Calculated properties

[DFT (PBE)] cubic barium titanate, fixed PbTiO3 cell: mean distance to the nearest neighbour = 2.148 Å, mean distance from the Ba site to its 12 nearest neighbours = 2.805 Å
[PET-MAD-S 1.6 (machine-learned potential)] omeiite (OsAs2) [Pnnm]: formation energy = -0.29 eV/atom
[DFT (PBE)] trigonal lanthanum indate (LaInO3) [#156] (remark: doubtful): hole mass (harmonic mean over directions) = 1.639 m_e
[DFT-LDA] 1T-hafnium disulfide, ε_biax = +1.5% in the (0001) plane: theoretical smallest direct gap = 1.608 eV
[DFT (PBE)] tetragonal Hf2Zr2NbN5 [#139], ε_biax = +2% in the (110) plane: volume = 12.1 Å³/atom
[MACE-MPA-0 (machine-learned potential)] rhombohedral HfTi2V2N5 [#160]: elastic constant C44 = 143.2 GPa, Poisson's ratio (Hill average) = 0.288, longitudinal speed of sound in a polycrystal = 7.210 km/s, transverse speed of sound in a polycrystal = 3.930 km/s, elastic Debye temperature = 611.5 K
[AM05] ThGa2 [I41/amd]: volume = 21.5 Å³/atom [lab value: volume = 22.10 Å³/atom (diffraction)]
[DFT (PBEsol)] L11 NiCu [R-3m]: lattice constant a = 2.473 Å, lattice constant c = 12.20 Å, density = 9.422 g/cm³, mean distance to the nearest neighbour = 2.473 Å, shortest distance from Cu to its first shell of neighbours = 2.473 Å, longest distance from Cu to its first shell of neighbours = 2.485 Å